Simulation summary

DFT (PBE) gives Sr4Te3Se (Pm-3m) a formation energy of -1.83 eV per atom.
SevenNet-l3i5 (machine-learned potential) gives ZnHfO3 (R3c) a formation energy of -2.64 eV per atom.
SevenNet-0+D3(BJ) (machine-learned potential) predicts that AlH3 (Pnnm) has a formation energy of -0.06 eV per atom. In the lab, it shows a formation enthalpy of -7.1 kJ/mol (powder, DSC).
MACE-MPA-0 (machine-learned potential) predicts that Na2TaNbO6 (R3) has a formation energy of -2.70 eV per atom.
DFT (PBE) gives Nb6PbSi (Pm-3) a formation energy of -0.07 eV per atom.
optB88-vdW gives Ag2CuSn (Pmn21) (remark: doubtful: it includes the strain energy of another functional's geometry) a formation energy of 0.11 eV per atom.
DFT (PBEsol) gives HfZr3Se8 (P-3m1) (remark: doubtful: it includes the strain energy of another functional's geometry) a formation energy of -1.34 eV per atom.
PET-OMat-S (machine-learned potential) predicts that NbW3S4Te4 (Pm) (remark: doubtful: it includes the strain energy of another functional's geometry) has a formation energy of -0.46 eV per atom.
DFT (PBE) gives SiAl2 (P-3m1) a formation energy of 0.15 eV per atom.
DFT (LDA) predicts that W2MoSi6 (C222) (remark: doubtful: it includes the strain energy of another functional's geometry) has a formation energy of -0.42 eV per atom.
MACE-MPA-0 (machine-learned potential) predicts that Al2AsP (P3m1) has a formation energy of -0.55 eV per atom.
DFT (PBEsol) gives SrBiO2Cl (Cmcm) (remark: doubtful: it includes the strain energy of another functional's geometry) a formation energy of -2.07 eV per atom.
r2SCAN+rVV10 gives GeBi2Te4 (R3m) (remark: doubtful: it includes the strain energy of another functional's geometry) a formation energy of -0.18 eV per atom. In experiments on GeBi2Te4 (R-3m), the formation enthalpy is -114 kJ/mol.
DFT (LDA) gives LaYBi2Se4 (P4/mmm) a formation energy of -0.99 eV per atom.
PET-OMat-S (machine-learned potential) gives La4Au2CuAgAl12 (I4mm) a formation energy of -0.57 eV per atom.
DFT (PBE) gives HfSiC2 (R3m) (remark: doubtful: it includes the strain energy of another functional's geometry) a formation energy of -0.02 eV per atom.
SCAN predicts that Ga3PAs2 (Imm2) (remark: doubtful: it includes the strain energy of another functional's geometry) has a formation energy of -0.40 eV per atom.
SevenNet-0 (machine-learned potential) gives Ga3AlP3As (R3m) a formation energy of -0.46 eV per atom.
PET-MAD-S 1.6+D3(BJ) (machine-learned potential) gives AgBF4 (Cmcm) a formation energy of -2.51 eV per atom.
AM05 gives In6Al2Sb5As3 (C2) a formation energy of -0.15 eV per atom.
PET-OMat-S (machine-learned potential) gives GdYN2 (P4/mmm) a formation energy of -1.71 eV per atom.
DFT (PBE) gives B2 CoFe (Pm-3m) a formation energy of -0.06 eV per atom.
SevenNet-l3i5 (machine-learned potential) predicts that CaCu5-type YNi5 has a formation energy of -0.34 eV per atom. When it is measured, the formation enthalpy is -204.6 kJ/mol, or -0.3534 eV/atom (298 K, experimental value quoted from Pasturel et al.).
DFT (LDA) predicts that Sn4S6TeSe (R3m) (remark: doubtful: it includes the strain energy of another functional's geometry) has a formation energy of -0.42 eV per atom.
DFT (PBE) predicts that Sn2GeSi5C4 (Pm) has a formation energy of 0.61 eV per atom.
DFT (LDA) predicts that InGaPSb (Pmc21) has a formation energy of -0.17 eV per atom.
PET-OMat-S (machine-learned potential) gives a sheet of SnGeTe3Se a formation energy of -0.04 eV per atom.
PBE+D3 predicts that Si3GeC2 (Cc) (remark: doubtful: it includes the strain energy of another functional's geometry) has a formation energy of 0.14 eV per atom.
vdW-DF-cx predicts that a sheet of α-SnO (P4/nmm) (1 layer) has a formation energy of -1.27 eV per atom.
r2SCAN+rVV10 gives a sheet of Hf4PtS8TeSe a formation energy of -1.38 eV per atom.
DFT (PBE) gives NiCu5 (C2/m) (remark: doubtful: it includes the strain energy of another functional's geometry) a formation energy of 0.03 eV per atom.
AM05 gives Ge3Si3N8 (P-6) (remark: doubtful: it includes the strain energy of another functional's geometry) a formation energy of -0.61 eV per atom.